Calculations on the (010) surface of RuWO5 (Amm2) (9.8 Å film) with PBEsol yield a surface energy σ of 0.95 J/m^2.
Calculations on cadmium on the copper site (Cd_Cu) in chalcopyrite CuAlS2 (I-42d, No. 122) (1 out of 8) with PBE yield a substitution energy E_sub of 1.67 eV.
Calculations on a (110)-cut slab of CoSi2 (~9 Å thick) with optB88-vdW yield a workfunction of 5.07 eV.
Calculations on the (100) surface of GeSe2 (Fdd2, No. 43) (6.9 Å slab) with PBE yield a VBM depth below vacuum of 5.36 eV.
Calculations on the (11-20) surface of AgAl (R-3m, No. 166) (8.9 Å slab) with PBEsol (remark: doubtful) yield an electronic density of states near the Fermi level (within about 0.2 eV) of 0.402 states/eV per atom.
With PBE, we obtain for the (001) surface of AuIn2Sn2 (C2/m, No. 12) (12.7 Å slab) an electronic density of states near the Fermi level (within about 0.2 eV) of 0.504 states/eV per atom.
Calculations on the (010) surface of TiSi (Cmmm) (16.4 Å film) with PBE yield a workfunction of 3.58 eV.
With PBEsol, we obtain for the (010) surface of FeNiB (Ima2) (7.5 Å film) a magnetization M of 0.83 μB/atom.
With PBE0@PBE, we obtain for the (0001) surface of corundum-type In2O3 (R-3c, No. 167) (4.9 Å slab) a calculated minimum vertical band gap of 3.396 eV. In the lab, bulk In2O3 (Ia-3) shows a band gap of 2.6 eV.
Calculations on YLuV2O8 (I-4, No. 82) with HSE06 yield a calculated VBM–CBM gap of 4.16 eV.
With PBEsol, we obtain for a (110)-cut slab of LiAg2Cd (thickness ≈ 9 Å, Zn substituted for the outermost Cd) (remark: doubtful) an electronic density of states near the Fermi level (within about 0.2 eV) of 0.396 states/eV per atom.
With PBEsol, we obtain for the (0001) surface of CO2 (P3121, No. 152) (4.6 Å slab) a VBM depth below vacuum of 9.23 eV.
Calculations on indium on the tantalum site (In_Ta) in TaWS3Se (P3m1, No. 156) (1 out of 4) with LDA yield an electronic density of states near the Fermi level (within about 0.4 eV) of 0.252 states/eV per atom.
With PBEsol, we obtain for carbon on the nitrogen site (C_N) (next to 2 Hf and 4 Zr) in ordered Hf0.75Zr0.25N (P4/mmm, No. 123) (1 out of 16) a substitution energy E_sub of 1.68 eV.
With vdW-DF, we obtain for titanium on the hafnium site (Ti_Hf) in ordered Hf0.5Zr0.5SeTe (P-3m1, No. 164) (1 out of 4) (remark: doubtful) an electronic density of states near the Fermi level (within about 0.4 eV) of 0.283 states/eV per atom.
With MACE-MPA-0 (machine-learned potential), we obtain for a neutral vacant tin site (Va_Sn) (next to 6 Se) in Sn3SSe2 (P-3m1, No. 164) (24-atom supercell, referenced to the pure elements) an energy of formation of 0.67 eV.
With PBEsol+D3, we obtain for the (0001) surface of alpha-Ga2O3 (R-3c, No. 167) (6.7 Å slab) an electron affinity (EA) of 3.90 eV. As measured, Ga2O3 (C2/m) has an electron affinity of 4 eV.
With revPBE+D3(BJ)+SOC, we obtain for a 2D sheet of ordered GaSe0.5S0.5 (R3m, No. 160) (thickness 1 layer) (remark: doubtful) an electron affinity (EA) of 3.49 eV.
With PBEsol, we obtain for a neutral vacant nitrogen site (Va_N) (site 2 of 8) in ordered ZnSi0.75Ge0.25N2 (P1, No. 1) (32-atom supercell, referenced to the pure elements) an energy of formation of 4.13 eV.
Calculations on tellurium on the selenium site (Te_Se) (next to 3 In) in ordered In0.5Ga0.5Se (R3m, No. 160) (1 out of 14) with PBEsol+D3 yield a calculated maximum gap around the Fermi energy of 0.309 eV and a calculated E_gap (HOMO-LUMO) of 0.309 eV.
Calculations on zirconium on the tantalum site (Zr_Ta) (site 2 of 2) in Hf2Ta2NbC5 (Cm, No. 8) (1 out of 6) with r2SCAN yield a lattice parameter a of 5.573 angstrom, a b lattice parameter of 3.218 angstrom, a unit-cell parameter c of 13.26 angstrom, an average nearest-neighbor distance at the 6-coordinate dopant site of 2.300 angstrom and an atomic volume change ΔΩ/Ω_0 of 1.051 %.
Calculations on the (001) surface of HfGe2 (Cmcm, No. 63) (9.3 Å slab) with PBE (remark: doubtful: it includes the strain energy of another functional's geometry) yield a surface energy σ of 1.06 J/m^2.
With MS2, we obtain for the (11-20) surface of AlBNP (P3m1) (7.9 Å film) a VBM depth below vacuum of 5.35 eV.
Calculations on CoNi2Cu (P4mm, No. 99) with PBE yield a minimum optical phonon frequency ω_min at the Γ point (imaginary modes negative) of 138.7 cm^-1.
With PBEsol, we obtain for the (11-20) surface of ordered Ga0.4Al0.6P0.8As0.2 (R3m, No. 160) (5.8 Å slab) a VBM depth below vacuum of 5.51 eV.
With SevenNet-l3i5 (machine-learned potential), we obtain for SnPbS2 (P4/mmm, No. 123) a cell volume per atom of 26.0 Å3/atom.
With PBE0@PBE, we obtain for a 2D sheet of WSeS (C2/m, No. 12) (number of layers: 2) a calculated minimum vertical band gap of 2.675 eV. Experimentally, WSeS (alloy, P63/mmc) has an optical gap of 1.77 eV (1 layer, micro-photoluminescence peak).
With PET-OMat-S (machine-learned potential), we obtain for the (10-10) surface of w-BN (P63mc) (6.6 Å film) a surface energy σ of -0.58 J/m^2.
Calculations on the (100) surface of TaV (Cmmm, No. 65) (9.6 Å slab) with PBEsol (remark: doubtful: it includes the strain energy of another functional's geometry) yield a surface energy σ of 2.61 J/m^2.
Calculations on the (0001) surface of Ti2O3 (R-3c, No. 167) (6.9 Å slab) with PBE yield an electronic density of states near the Fermi level (within about 0.2 eV) of 1.187 states/eV per atom.
Calculations on ordered Si2Sn0.5Ge0.5C (I-4, No. 82) with MACE-MPA-0 (machine-learned potential) yield a modulus of rigidity (Hill average) of 26.94 GPa, an E_VRH of 74.36 GPa, a maximum phonon frequency at Γ (simulation cell) of 502.8 cm^-1, an alloy formation enthalpy from the I-42d parent compounds Si2CGe and Si2CSn of 13.25 meV/atom, a Poisson's ratio (Voigt–Reuss–Hill average) of 0.380 and a polycrystalline longitudinal sound velocity of 5.744 km s⁻¹.
With PBEsol, we obtain for tungsten on the molybdenum site (W_Mo) in Ti2NbMoN4 (P-3m1, No. 164) (1 out of 4) a substitution energy E_sub of 0.27 eV.